compound & space group & system & theory & remark & highest phonon wavenumber at q = 0 (without LO–TO splitting) [cm⁻¹] & expt. \\
\hline
WNb2C3 & Cm & - & PET-MAD-S 1.6 (machine-learned potential) & without LO-TO splitting & 610 & - \\
monoclinic Au$_2$AgNiIn$_2$ & C2 & - & DFT (PBEsol) & without LO-TO splitting & 233 & - \\
monoclinic ordered Ba$_{0.25}$Sr$_{0.75}$LiSb & C2/m & - & DFT (r2SCAN) & without LO-TO splitting & 376 & - \\
Al5C3N & P63mc & -1% uniaxial strain along [11-20] & DFT (PBEsol) & without LO-TO splitting & 864 & unstrained Al5C3N (P63mc): highest zone-centre phonon = 855 cm⁻¹ (powder, Raman backscattering) \\
B20 RuSi & - & - & SOGGA11 & without LO-TO splitting & 435 & - \\
monoclinic Mg$_2$SnPbS$_2$Se$_2$ & Cm & -1% uniaxial strain along [001] & DFT (PBEsol) & without LO-TO splitting & 290 & - \\
monoclinic BiSeBr & P2$_1$/m & - & r2SCAN+D3(BJ) & without LO-TO splitting & 183 & BiSeBr (Pnma): highest zone-centre phonon = 180 cm⁻¹ (film, Raman) \\
orthorhombic InNbO$_4$ & Pnc2 & +1.2% biaxial strain in the (001) plane & r2SCAN+D3(BJ) & without LO-TO splitting & 831 & unstrained InNbO4 (P2/c): highest zone-centre phonon = 817 cm⁻¹ (powder, Raman spectroscopy) \\
tetragonal RuAl$_2$ & I4/mmm & +0.75% uniaxial strain along [001] & PET-OMAD-S (machine-learned potential) & without LO-TO splitting & 423 & - \\
rhombohedral KLaS$_2$ & R$\bar{3}$m & - & PBEsol+D3 & without LO-TO splitting & 242 & - \\
rhombohedral Li$_2$CdGeBr$_6$ & R3 & on the lattice of Li2CdSnBr6 & DFT (r2SCAN) & without LO-TO splitting & 214 & - \\
cubic ScTiMn$_4$ & F$\bar{4}$3m & -1% biaxial strain in the (111) plane & DFT (PBEsol) & without LO-TO splitting & 377 & - \\